Calculated properties

1. Al5GaSb6 (P3m1), Si at the Al position (site 1 of 5), 1 in 15: r2SCAN cell parameter a 4.381 Å, cell length c 21.29 Å, doped-site bond distance d_avg, averaged over the 4 nearest neighbours 2.664 Å, ΔV/V (per-atom volumes) 0.195 %
2. Al2Ga3InN6 (P3m1), Se at the N position (site 5 of 6), 1 in 18: PBE (remark: doubtful) net spin magnetisation per cell 0.124 μB, largest single-site spin moment (m_max) 0.008 μB
3. Ga2PAs (Cm), Sn substituting for Ga (site 5 of 6), 8.33% Sn: PBEsol+D3 calculated largest spacing between adjacent energy levels near the Fermi level 0.758 eV, calculated electronic gap between occupied and empty levels 0.000 eV; vs experiment: undoped Ga2PAs (alloy, F-43m): band gap 2.0 eV (300 K)
4. TaTi3 (Fm-3m): LDA (remark: doubtful) E_form 0.07 eV atom⁻¹
5. Ge2IrNiPd2 (P-4m2): SevenNet-0 (machine-learned potential) (remark: without LO-TO splitting) highest phonon wavenumber at q = 0 (without LO–TO splitting) 232 cm-1
6. 1T-TiTe2 (P-3m1), sheet, 1 layer: r2SCAN+D3(BJ) vacuum work function 4.92 eV; vs experiment: TiTe2 (1T-CdI2 type, P-3m1): work function 5.5 eV ((001) face, very-low-energy electron diffraction)
7. Cl4I2Li3Na3 (P2/m), neutral Na-site vacancy (next to 3 Cl and 3 I), 24-atom cell, from the pure elements: PET-OMat-S+D3(BJ) (machine-learned potential) formation energy 2.86 eV
8. Sc2InN3 (C2/m), (100) surface, 4.7 Å film: LDA E_surf 2.64 J m-2
9. CoNbPb (F-43m): PBEsol (remark: doubtful) harmonic mean of the directional hole effective masses 1.291 m_0
10. Ta (tantalum) (Im-3m), (1 1 0) facet, 16.3 Å film: PBE E_surf 2.57 J m-2; vs experiment: Ta (bcc, Im-3m): mean surface energy 2.8 J/m²
11. CSi5(1 0 0) slab (Imm2), 7.1 Å film: PBEsol vacuum work function 4.94 eV
12. Bi2Sb2S3TeSe2 (Pm): r2SCAN+rVV10 (remark: doubtful: it includes the strain energy of another functional's geometry) E_form -0.36 eV atom⁻¹
13. pyrite-type SiAs2 (Pa-3), Se substituting for As, 1 in 16: PBE+D3(BJ) DOS within ~0.4 eV of E_F 0.209 states/eV per atom
14. HfNi4W(1 0 0) slab (C2/m), 3.9 Å film: PBEsol E_surf 2.63 J m-2
15. Ga2SeS (C2/m), sheet, 1 layer: PET-MAD-S 1.6+D3(BJ) (machine-learned potential) cleavage energy E_cl 0.30 J m-2
16. Co2HfSi2(1 0 0) slab (I4/mmm), 5.5 Å film: PBEsol mean nearest-neighbour distance 2.309 Å, extent of the slab's atomic coordinates along the surface normal 3.999 Å, minimum nearest-neighbour distance 2.155 Å